Computed values

Compound, Space group, Case, measured, Functional, Volume per atom [Å³/atom]
Th2N2BrCl, P21/m, -, -, r2SCAN, 21
E-phase TiNiSi, -, -0.5% equibiaxial strain in (010), unstrained TiNiSi (Pnma): volume 13.19 Å³/atom (diffraction), PBEsol, 13
BN, F-43m, +1.2% uniaxial strain along [110], unstrained BN (F-43m): volume 5.91 Å³/atom (diffraction), MACE-MPA-0+D3(BJ) (machine-learned potential), 6
AuAg2Cu2In7, P2, -2% equibiaxial strain in (001), -, PBEsol, 20
B32 LiCd, -, -, -, WC, 18
SnSi4Ge11, Pm, -1% equibiaxial strain in (010), -, GFN1-xTB (tight binding), 24
Pb2HfTiO6, P4mm, +0.75% equibiaxial strain in (100), -, PBE, 14
1T-PtSe2, P-3m1, -, volume 20.18 Å³/atom (diffraction), PBE+D3(BJ), 20
AuAg2, I4/mmm, -, -, MACE-MPA-0 (machine-learned potential), 18
ZrNi6Ge3Si3, P-6m2, -, -, r2SCAN, 13
SiO2 (silica), P3121, -, volume 12.56 Å³/atom (diffraction), SevenNet-l3i5+D3(BJ) (machine-learned potential), 13
full-Heusler LiIrGa2, -, -, volume 13.53 Å³/atom (diffraction), r2SCAN, 14
Ba3Ga3Si2VO14, P321, -, -, LDA, 13
ZrTi7N8, C2/m, +1% biaxial strain in the (001) plane, -, GFN1-xTB (tight binding), 9
Ca3Mn2TiO8, P1, -, -, PBE+U, 12
CdZnTe2, R3m, -, -, PBEsol, 31
layered antiperovskite Na4OI2, -, -, volume 25.03 Å³/atom (diffraction), PBEsol, 24
LiNbO3-type zinc metastannate, R3c, -, -, PET-MAD-S 1.6 (machine-learned potential), 11
CuO (cupric oxide), P42/mmc, +1% equibiaxial strain in (001), unstrained CuO (C2/c): volume 9.85 Å³/atom (diffraction), PET-OMat-S (machine-learned potential), 11
InGa2As2Sb, P3m1, -, -, PBE, 28
HfZrO4, P-4m2, -, -, PBE, 11
GaAl2B2As5, Imm2, -1% [100] uniaxial strain, -, r2SCAN, 19
Na2RuO3, C2/m, -, Na2RuO3 (C2/c): volume 11.30 Å³/atom (diffraction), CHGNet 0.3.0 (machine-learned potential), 12
PtPdGeSi, Pmc21, +1.6% [001] uniaxial strain, -, MACE-MPA-0 (machine-learned potential), 16